DFT results

tetragonal FeCoNi (I4mm) (-1% equibiaxial strain in (100)) was studied in DFT (PBEsol), where its net magnetic moment μ equals 1.62 μB per atom. As measured, unstrained Fe0.333Co0.333Ni0.333 (alloy, Fm-3m) has a saturation moment per atom of 1.702 μB (5 K, SQUID magnetometry).

orthorhombic CrMoNi₆ (Pmm2) was studied in SCAN, where its net magnetic moment μ equals 0.33 μB per atom.

rhombohedral BiFeO₃ (R3c) was studied in LDA (VWN) (remark: not the ground state), where its net magnetic moment μ equals 0.57 μB per atom. Measurements on BiFeO3 (perovskite) find a saturation moment per atom of 0.01 μB (in a saturating field, 5 K, weak ferromagnetism of canted antiferromagnet, epitaxial film, SQUID magnetometry).

Within DFT (r2SCAN), tetragonal RbMnSb (P4/nmm) (cell parameters taken from CsMnSb) is found to have a net magnetic moment μ of 0.00 μB per atom.

Within DFT (LDA), tetragonal ordered Sr₀.₅Ca₀.₅RuO₃ (I4̄2m) is found to have a net magnetic moment μ of 0.21 μB per atom.

Within LAK, monoclinic HfWV₂Si₄ (Pm) is found to have a net magnetic moment μ of 0.26 μB per atom.

L12 PtFe3 (Pm-3m) was studied in DFT (PBEsol), where its net magnetic moment μ equals 2.02 μB per atom. As measured, it has a saturation moment per atom of 2.2 μB (Cu3Au (L1_2) type, ordered, extrapolated to 0 K, magnetization).

Ba4SrCr5O14 (P-3m1) was studied in PBE+U, where its net magnetic moment μ equals 0.00 μB per atom.

tetragonal MnFePd₆ (P4/mmm) was studied in DFT (PBE), where its net magnetic moment μ equals 1.11 μB per atom.

monoclinic RhCo₃ (P2₁/m) (-4.5% equibiaxial strain in (100)) was studied in DFT (LDA), where its net magnetic moment μ equals 1.05 μB per atom.

cubic MnFeCoSn (F4̄3m) was studied in DFT (r2SCAN), where its net magnetic moment μ equals 1.51 μB per atom. In the lab, it shows a saturation moment per atom of 1.025 μB (5 K, SQUID-VSM magnetometry).

Pb2FeBiO6 (Fm-3m) (at 7.5 GPa) was studied in TPSS (remark: not the ground state; doubtful: the k-mesh, or the interpolation on it, may be too coarse), where its net magnetic moment μ equals 0.29 μB per atom.